Computed values

Measurements on TaTe4 (P4cc) find a volume of 28.89 Å³/atom (diffraction). We ran PET-MAD-S 1.6 (machine-learned potential) on TaTe₄ [P4/mcc, tetragonal] and found that its volume is 30 Å³/atom. We ran PBE on neutral O at an interstitial site in Hf₂Zr₃NbN₆ [P2/m, monoclinic] (24-atom supercell) and found that its density of states within about 0.4 eV of the Fermi level is 0.278 states/eV per atom. We ran SCAN on a 2D form of ordered W₀.₅Mo₀.₅Te₂ [Pm, monoclinic] (2 ML) (remark: doubtful: it includes the strain energy of another functional's geometry) and found that its cleavage energy is 0.0 J/m2. We ran PBE on Nb2Mo3 [C2/m] and found that its shortest distance between two atoms is 2.754 Å.